{"compound": "YCd2", "space_group": "Cmcm", "method": "vdW-DF3-opt2", "atomic volume [Å³/atom]": 23.6, "experiment": "YCd2 (P-3m1): volume 24.09 Å³/atom (diffraction)"}
{"compound": "In5C3N", "space_group": "P6_3mc, no. 186", "system": "+1.5% isotropic strain within the (10-10) plane", "method": "vdW-DF2", "atomic volume [Å³/atom]": 19.2}